Task: estimate the HSE06 result for ullmannite-type IrSbSe.
Answer: calculated bandgap energy 1.91 eV

Task: estimate the PBEsol result for MgAgAs (P4/nmm) (on the lattice of MgAgSb).
Answer: electronic density of states near the Fermi level (within about 0.2 eV) 0.118 states/eV per atom

Task: estimate the WC result for Tl₂ZrCl₄IBr (Cm) (remark: doubtful: it includes the strain energy of another functional's geometry).
Answer: ΔE_mix vs. C2/m Tl₂ZrCl₄Br₂ and C2/m Tl₂ZrCl₄I₂ 1.082 meV/atom

Task: estimate the HSE06 result for Zr₂AlSb₃ (P4̄m2).
Answer: calculated bandgap energy 0.00 eV

Q: What does SevenNet-l3i5 (machine-learned potential) give for SrIrF6 (R-3)?
A: The polycrystalline shear modulus in the Voigt-Reuss-Hill approximation is 10.78 GPa, the aggregate Young's modulus Y (VRH) is 24.48 GPa, the elastic constant C11 is 25.15 GPa, the elastic constant C12 is -4.53 GPa, the elastic constant C13 is 9.64 GPa and the elastic constant C33 is 29.36 GPa.

Q: What does TPSS give for TiVSi₂ (Pmc2₁)?
A: The electronic density of states near the Fermi level (within about 0.2 eV) is 0.662 states/eV per atom.

Q: What does CHGNet 0.3.0 (machine-learned potential) give for SrGeNb₂O₈ (C2/m)?
A: The bulk modulus B is 46 GPa.

Task: estimate the rVV10 result for Sn₃MgO₄ (Amm2) (+4.5% shear strain between [010] and [100]).
Answer: softest optical mode frequency at q = 0 (negative if unstable) 73.36 cm^-1

Q: What does r²SCAN give for V₄AlC₂P (P6̄m2)?
A: The a-axis length is 2.975 Å, the cell parameter along the c axis is 11.96 Å, the crystal density is 5.177 g cm⁻³ and the mean distance to the closest neighbouring atom is 2.162 Å.

Q: What does LDA give for KGaO₂ (P6₃/mmc)?
A: The ΔEf is -2.03 eV/atom.

Task: estimate the PBEsol result for TiWP₂ (P3̄m1).
Answer: electronic density of states near the Fermi level (within about 0.2 eV) 0.408 states/eV per atom, avg. Fermi velocity vF 3.222 10⁵ m/s, polycrystalline shear modulus in the Voigt-Reuss-Hill approximation 133.4 GPa, aggregate Young's modulus Y (VRH) 326.6 GPa, elastic constant C11 292.1 GPa and elastic constant C12 100.9 GPa

Q: What does MS1 give for AlBP₂ (P3m1) (+1.5% uniaxial strain along [1-100])?
A: The mean atomic volume is 16.2 Å^3/atom.

Q: What does r²SCAN give for LaSeO₃F (P1̄)?
A: The relative permittivity εr (electronic contribution, averaged over directions) is 2.782 and the zero-frequency electronic refractive index (directional average) is 1.668.

Q: What does SCAN+rVV10 give for K₂PtP₂ (Cmcm) (remark: doubtful)?
A: The direction-averaged hole mass mh (harmonic mean) is 0.360 m_0.

Task: estimate the SevenNet-0 (machine-learned potential) result for GdCoSi (P4/nmm).
Answer: mean atomic volume 17.8 Å^3/atom

Q: What does rVV10 give for W₃MoS₃Se₅ (P3m1) (at 3 GPa)?
A: The mean atomic volume is 19.3 Å^3/atom.

In experiments on AuSn4 (Aea2), the volume is 24.84 Å³/atom (diffraction).
Q: What does SevenNet-0 (machine-learned potential) give for eta-AuSn₄ (Ccce)?
A: The mean atomic volume is 26.5 Å^3/atom.

Q: What does PET-OMat-S+D3(BJ) (machine-learned potential) give for Zn₂SnGeN₄ (I4̄)?
A: The ΔEf is -0.21 eV/atom.

Task: estimate the r²SCAN result for NaCaInF₆ (P3).
Answer: crystal density 4.662 g cm⁻³, mean distance to the closest neighbouring atom 2.251 Å, a-axis length 5.898 Å, cell parameter along the c axis 3.451 Å and mean bond length between the In site and its 9 nearest neighbours 2.253 Å

Task: estimate the PBEsol result for WGa₂ (Cmcm).
Answer: bulk modulus B 179 GPa

Task: estimate the PBEsol result for LuScAs₂O₈ (I4̄m2).
Answer: electron effective mass 0.47 m_0

Task: estimate the PBEsol result for Cu2Al3 (P-3m1).
Answer: softest optical mode frequency at q = 0 (negative if unstable) 126.3 cm^-1

Task: estimate the PBEsol result for WAg₂Cu (P4/mmm) (remark: without LO-TO splitting).
Answer: ω_max(Γ) 205 cm^-1

Task: estimate the PET-OMat-S (machine-learned potential) result for MgNaAgSnS₄ (I4̄).
Answer: mean atomic volume 25.5 Å^3/atom